Crystal; Symmetry; System; Theory; Remark; Result; experiment
K₂As₃; Fmmm; -; DD-RSH-CAM; -; "calculated largest energy gap near the Fermi level 1.263 eV; calculated energy gap between occupied and unoccupied states 1.263 eV"; -
tellurantimony (Sb₂Te₃); -; Sb-site B, site fraction 1/14; CAM-B3LYP; -; "calculated largest energy gap near the Fermi level 2.866 eV; calculated energy gap between occupied and unoccupied states 2.866 eV"; undoped Sb2Te3 (layered quintuple-layer structure, R-3m): band gap = 0.2 eV (scanning tunneling spectroscopy)
Zn₂Mg₂S₃Te; P3m1; neutral interstitial Zn, 32 atoms per supercell; hybrid DFT (HSE06); doubtful; "calculated largest energy gap near the Fermi level 0.233 eV; net spin magnetization integrated over the cell 0.000 μB; largest atomic spin magnetic moment 0.000 μB"; -
Al₄AsSb₃; I-42m; neutral interstitial As, 32 atoms per supercell; DFT (LDA); -; "calculated largest energy gap near the Fermi level 0.505 eV; calculated energy gap between occupied and unoccupied states 0.000 eV"; -
NiLuLiGe; F-43m; Li-site Na, site fraction 1/8; hybrid DFT (HSE06); doubtful; calculated largest energy gap near the Fermi level 0.719 eV; -
chalcopyrite CuGaSe2; I-42d; -; vdW-DF-C09; -; "calculated largest energy gap near the Fermi level 0.241 eV; calculated energy gap between occupied and unoccupied states 0.241 eV"; band gap = 1.7 eV (chalcopyrite, direct)
CuSc₅S₈; F-43m; neutral S monovacancy (next to 4 Sc), 28 atoms per supercell; r²SCAN0; doubtful; calculated largest energy gap near the Fermi level 1.625 eV; -
3R-AlCuO₂; -; Cu-site Ta, 11.1% Ta doping; hybrid DFT (HSE06); doubtful; calculated largest energy gap near the Fermi level 1.083 eV; -
InSc₂YN₄; Imma; -; r²SCANh; -; "calculated largest energy gap near the Fermi level 1.836 eV; calculated energy gap between occupied and unoccupied states 1.836 eV"; -
Y₂NCl₃; Pbcn; -; DSH; -; "calculated largest energy gap near the Fermi level 5.993 eV; calculated energy gap between occupied and unoccupied states 5.993 eV"; -
PdCs₂H₂; Pnnm; Pd-site Au, site fraction 1/6; DFT (LDA); doubtful: the moment doesn't fit the electron count, so bands are partly filled on this k-mesh; "calculated largest energy gap near the Fermi level 1.577 eV; calculated energy gap between occupied and unoccupied states 0.000 eV"; -
Pb₃SrTe₄; Cmmm; neutral Te monovacancy (next to 5 Pb and 1 Sr), 32 atoms per supercell; hybrid DFT (HSE06); -; "calculated largest energy gap near the Fermi level 0.706 eV; calculated energy gap between occupied and unoccupied states 0.706 eV"; -
fergusonite NbLuO₄; C2/c; O-site P (4-fold site), 12.5% P doping; hybrid DFT (HSE06); -; "calculated largest energy gap near the Fermi level 1.391 eV; calculated energy gap between occupied and unoccupied states 1.391 eV; net spin magnetization integrated over the cell 1 μB; largest atomic spin magnetic moment 0.459 μB"; -
ilmenite NiTiO3; R-3; Ru substituting for Ni, 1 in 8; hybrid DFT (HSE06); "not the ground state; doubtful"; calculated largest energy gap near the Fermi level 2.304 eV; -
ZrHf₂Ba₃O₉; P-3m1; -; hybrid DFT (HSE06); -; "calculated largest energy gap near the Fermi level 5.006 eV; calculated energy gap between occupied and unoccupied states 5.006 eV"; -
SnZrS₃Se; P3m1; Sn-site Al (site 1 of 2), site fraction 1/6; r²SCAN+D3(BJ); -; "calculated largest energy gap near the Fermi level 0.519 eV; calculated energy gap between occupied and unoccupied states 0.000 eV"; -